First-principles data

DFT-r2SCAN run on CrN(10-10) slab (P-6m2), Cr-terminated, with N beneath finished: work function = 4.24 eV
DFT-r2SCAN run on Sr2Sb2O2Se3 (C2/m) finished: volume = 24.0 Å³ per atom; vs measured: Sr2Sb2O2Se3 (P21/c): volume 24.05 Å³/atom (295 K, diffraction)
r2SCAN with HSE06 band edges run on Cu2ZnSnSe4 (I-42m), F on Se's site, in the growth that favours it most (remark: further charges may be stable) finished: formation energy with Fermi level in mid gap = 1.32 eV
DFT-HSE06 run on Ti3O5(OH)2 (C2/m) finished: theoretical layer band gap = 4.73 eV